{"formula": "stannite Cu₂CdSnS₄", "sg": "I4̄2m", "xc": "HSE", "calculated widest band gap in the vicinity of the Fermi level [eV]": 1.188, "calculated energy gap between occupied and unoccupied states [eV]": 1.188, "observed": "band gap = 1.37 eV"}
{"formula": "ZnO", "case": "zinc-site antimony (Sb_Zn), 1 of 18 replaced", "xc": "HSE", "calculated widest band gap in the vicinity of the Fermi level [eV]": 2.121, "calculated energy gap between occupied and unoccupied states [eV]": 0.000, "observed": "undoped ZnO (P63mc): band gap = 3.2 eV (300 K)"}
{"formula": "In4Ga3PAs6", "sg": "P1", "xc": "HSE", "calculated widest band gap in the vicinity of the Fermi level [eV]": 0.793, "calculated energy gap between occupied and unoccupied states [eV]": 0.793}
{"formula": "KH₄F₅", "sg": "C2/c", "case": "potassium-site radium (Ra_K), 1 of 4 replaced", "xc": "HSE", "calculated widest band gap in the vicinity of the Fermi level [eV]": 9.257, "calculated energy gap between occupied and unoccupied states [eV]": 0.000}
{"formula": "YFe4P11Se", "sg": "Cm", "xc": "HSE", "calculated widest band gap in the vicinity of the Fermi level [eV]": 0.323, "calculated energy gap between occupied and unoccupied states [eV]": 0.323}
{"formula": "SnSSe", "sg": "R3m", "xc": "SOGGA", "calculated widest band gap in the vicinity of the Fermi level [eV]": 0.575, "calculated energy gap between occupied and unoccupied states [eV]": 0.575, "observed": "SnSSe (alloy, P-3m1): band gap = 1.59 eV (nanostructure, diffuse reflectance)"}
{"formula": "scheelite-type LuVO₄", "sg": "I4₁/a", "case": "lutetium-site titanium (Ti_Lu), 1 of 4 replaced", "xc": "GGA-PBEsol", "calculated widest band gap in the vicinity of the Fermi level [eV]": 2.127, "calculated energy gap between occupied and unoccupied states [eV]": 0.000, "observed": "undoped LuVO4 (I41/amd): band gap = 3.87 eV (luminescence excitation spectra)"}
{"formula": "ordered W₀.₅Mo₀.₅S₁.₅Se₀.₅", "case": "neutral sulfur antisite on the tungsten site (S_W) in a sheet, supercell size: 36 atoms", "xc": "GFN1-xTB (tight binding)", "remark": "doubtful", "calculated widest band gap in the vicinity of the Fermi level [eV]": 0.603}
{"formula": "NaY3SiS7", "sg": "P63", "xc": "HSE", "calculated widest band gap in the vicinity of the Fermi level [eV]": 3.127, "calculated energy gap between occupied and unoccupied states [eV]": 3.127}
{"formula": "ZnWO4", "sg": "P2/c", "case": "Te substituting for Zn, 1 in 4", "xc": "r²SCAN+D3(BJ)-ATM", "calculated widest band gap in the vicinity of the Fermi level [eV]": 2.503, "calculated energy gap between occupied and unoccupied states [eV]": 0.000}
{"formula": "BaGe₂P₂", "sg": "P4₂mc", "case": "barium-site strontium (Sr_Ba) (14-fold site), 1 of 8 replaced", "xc": "HSE", "calculated widest band gap in the vicinity of the Fermi level [eV]": 1.213, "calculated energy gap between occupied and unoccupied states [eV]": 1.213}
{"formula": "InP", "xc": "DD-RSH-CAM", "calculated widest band gap in the vicinity of the Fermi level [eV]": 1.180, "calculated energy gap between occupied and unoccupied states [eV]": 1.180, "observed": "band gap = 1.34 eV (zinc blende, 300 K)"}
{"formula": "eulytine (Bi₄Si₃O₁₂)", "case": "bismuth-site lithium (Li_Bi), 1 of 8 replaced", "xc": "r²SCAN+rVV10", "calculated widest band gap in the vicinity of the Fermi level [eV]": 3.236, "calculated energy gap between occupied and unoccupied states [eV]": 0.921, "observed": "undoped Bi4Si3O12 (I-43d): optical gap = 4.35 eV (single crystal, transmission cut-off wavelength)"}
{"formula": "SnH₂F₂", "sg": "P2₁", "case": "tin-site gallium (Ga_Sn), 1 of 6 replaced", "xc": "rVV10", "calculated widest band gap in the vicinity of the Fermi level [eV]": 1.732, "calculated energy gap between occupied and unoccupied states [eV]": 0.582}
{"formula": "ZrTi₂SiO₈", "sg": "Cmmm", "xc": "HSE", "calculated widest band gap in the vicinity of the Fermi level [eV]": 3.438, "calculated energy gap between occupied and unoccupied states [eV]": 3.438}
{"formula": "ordered In₀.₁₂₅Ga₀.₈₇₅Te₀.₂₅Se₀.₇₅", "sg": "P1", "case": "tellurium-site sulfur (S_Te) (next to 1 Ga and 2 In), 1 of 4 replaced", "xc": "PBEsol+D3(BJ)", "calculated widest band gap in the vicinity of the Fermi level [eV]": 0.317, "calculated energy gap between occupied and unoccupied states [eV]": 0.317}
{"formula": "InGa₂P₃", "sg": "P2", "case": "phosphorus-site sulfur (S_P) (next to 3 Ga and 1 In), 1 of 12 replaced", "xc": "HSE", "calculated widest band gap in the vicinity of the Fermi level [eV]": 1.563, "calculated energy gap between occupied and unoccupied states [eV]": 0.000}
{"formula": "LiLuPdGe", "sg": "F4̄3m", "case": "lutetium-site calcium (Ca_Lu), 1 of 8 replaced", "xc": "r²SCAN", "calculated widest band gap in the vicinity of the Fermi level [eV]": 0.428, "calculated energy gap between occupied and unoccupied states [eV]": 0.000}
{"formula": "RbKAuSb", "sg": "P21/m", "case": "Ba substituting for Rb, 1 in 8", "xc": "r²SCAN+D3(BJ)", "calculated widest band gap in the vicinity of the Fermi level [eV]": 1.123, "calculated energy gap between occupied and unoccupied states [eV]": 0.000}
{"formula": "Ba₄NiSbO₈", "sg": "Cmmm", "case": "neutral native barium interstitial (Baᵢ), supercell size: 28 atoms", "xc": "HSE", "calculated widest band gap in the vicinity of the Fermi level [eV]": 3.755, "calculated energy gap between occupied and unoccupied states [eV]": 3.755, "total magnetic moment per cell [μB]": 4, "largest on-site spin moment [μB]": 1.714}
{"formula": "Rb₃RhH₆", "sg": "Fm3̄m", "xc": "HSE", "calculated widest band gap in the vicinity of the Fermi level [eV]": 4.530, "calculated energy gap between occupied and unoccupied states [eV]": 4.530}
{"formula": "Ga₂Al₃N₂P₃", "sg": "P1", "case": "neutral gallium antisite on the aluminum site (Ga_Al) (site 2 of 3), supercell size: 30 atoms", "xc": "r²SCAN", "calculated widest band gap in the vicinity of the Fermi level [eV]": 0.394, "calculated energy gap between occupied and unoccupied states [eV]": 0.394}
{"formula": "ordered Mg₀.₁₂₅Zn₀.₈₇₅S₀.₅Se₀.₅", "sg": "Cm", "case": "sulfur-site iodine (I_S) (site 2 of 4), 1 of 8 replaced", "xc": "HSE", "calculated widest band gap in the vicinity of the Fermi level [eV]": 2.516, "calculated energy gap between occupied and unoccupied states [eV]": 0.000}
{"formula": "LaTlI", "case": "lanthanum-site strontium (Sr_La) in a sheet, 1 of 8 replaced", "xc": "r²SCAN", "remark": "doubtful: the moment doesn't fit the electron count, so bands are partly filled on this k-mesh", "calculated widest band gap in the vicinity of the Fermi level [eV]": 0.449, "calculated energy gap between occupied and unoccupied states [eV]": 0.000}